Simulation summary

CoF2 (P42/mnm), -0.8% biaxial strain in the (001) plane | SevenNet-l3i5 (machine-learned potential) | volume: 12.1 Å^3/atom [experimental value: unstrained CoF2 (P42/mnm): volume = 11.68 Å³/atom (diffraction)]
In3Te2S (I4/mmm), at 1.5 GPa | r2SCAN meta-GGA | volume: 27.1 Å^3/atom